We ran vdW-DF3-opt2 on gamma-germanium nitride and found that its bulk modulus B_0 is 221 GPa. When it is measured, the bulk modulus is 322 GPa (laser ultrasonics).
We ran PBE0 on Ni3Sn4 intermetallic [#12] and found that its formation energy per atom is -0.26 eV atom⁻¹. In the lab, it shows a formation enthalpy of -168 kJ/mol (298 K).
We ran PBE+U on magnesium ferrite (MgFe2O4) [#74] and found that its unit cell dimension a is 5.989 Å, its unit-cell edge length b is 5.995 Å and its c is 8.446 Å.
We ran r2SCAN on iron aluminate (FeAl2O4) [#227] and found that its isotropic shear modulus is 84.5 GPa, its Young's modulus (isotropic average) is 223 GPa, its isotropic Poisson ratio ν is 0.323, its elastic stiffness coefficient c11 is 280 GPa, its elastic stiffness coefficient c12 is 175 GPa and its elastic stiffness coefficient c13 is 175 GPa. In the lab, it shows a shear modulus of 84.5 GPa (hercynite, spinel, single crystal, 298 K), a Poisson's ratio of 0.324 (spinel, 298 K, Hill average from single-crystal constants, ultrasonic pulse), a C11 of 266 GPa (single crystal, MHz ultrasonics) and a C12 of 182.5 GPa (single crystal, MHz ultrasonics).
We ran SCAN on antimony trioxide (Sb2O3) [#227] and found that its formation energy per atom is -1.32 eV atom⁻¹. In experiments on Sb2O3 (Fd-3m), the formation enthalpy is -708.8 kJ/mol (cubic, 298 K).
When barium pentatitanate (BaTi5O11) [#14] is calculated with PBE+D3, the low-frequency dielectric constant is 55.8. As measured, it has a static permittivity of 42 (ceramic, microwave frequency, sintered at 1120 C).
We ran revTPSS on uranium monoxide (UO) [#225] and found that its total magnetic moment per atom is 0.95 μB per atom.
When chalcopyrite copper gallium telluride [#122] (structure relaxed with r2SCAN+rVV10) is calculated with PBE0, the calculated energy band gap is 1.99 eV. In experiments on it, the band gap is 1.24 eV (300 K, p-type).